DFT results

## MgBeSe2 (P-4m2)
r2SCAN results
ρ: 3.701 g/cm^3
mean NN distance: 2.352 Å
average distance from Mg to its 4 nearest neighbors: 2.535 Å
average distance from Be to its 4 nearest neighbors: 2.291 Å

## ordered Sn0.5Ge2.5C (R3m)
r2SCAN results
ρ: 5.600 g/cm^3
mean NN distance: 2.132 Å
unit-cell edge length a: 3.734 Å
c lattice constant: 37.26 Å
average of the 4 shortest interatomic distances from the C site: 2.090 Å

## H2Sn2SOI2 (Cm)
r2SCAN+rVV10 results
ρ: 4.639 g/cm^3
mean NN distance: 1.919 Å
unit-cell edge length a: 13.69 Å
unit-cell parameter b: 4.155 Å
c lattice constant: 8.267 Å
lattice parameter β (conventional cell): 124.5 °

## Hg3CdSe4 (R3m)
r2SCAN results
ρ: 7.278 g/cm^3
mean NN distance: 2.670 Å
unit-cell edge length a: 4.367 Å
c lattice constant: 42.70 Å
average of the 4 shortest interatomic distances from the Cd site: 2.661 Å

## PtPbF6 (R-3)
PBEsol results
ρ: 6.556 g/cm^3
mean NN distance: 2.007 Å
unit-cell edge length a: 5.444 Å
c lattice constant: 15.29 Å
average of the 6 shortest interatomic distances from the Pt site: 1.944 Å
experimental value: PtPbF6 (BaGeF6 type, R-3m): density 7.98 g/cm³ (powder)

## In2Al2P3Sb (Cm)
r2SCAN results
ρ: 4.136 g/cm^3
mean NN distance: 2.452 Å
unit-cell edge length a: 13.62 Å
unit-cell parameter b: 4.146 Å
c lattice constant: 7.183 Å
lattice parameter β (conventional cell): 99.61 °

## YZnAsO (P4/nmm)
r2SCAN results
ρ: 5.907 g/cm^3
mean NN distance: 2.394 Å
unit-cell edge length a: 3.940 Å
c lattice constant: 8.881 Å
average of the 4 shortest interatomic distances from the As site: 2.540 Å
experimental value: a = 3.942, c = 8.84 Å (single crystal, single-crystal X-ray diffraction)

## MoPt4 (I4/m)
r2SCAN results
ρ: 19.16 g/cm^3
mean NN distance: 2.743 Å
unit-cell edge length a: 6.237 Å
c lattice constant: 3.905 Å
average of the 12 shortest interatomic distances from the Pt site: 2.783 Å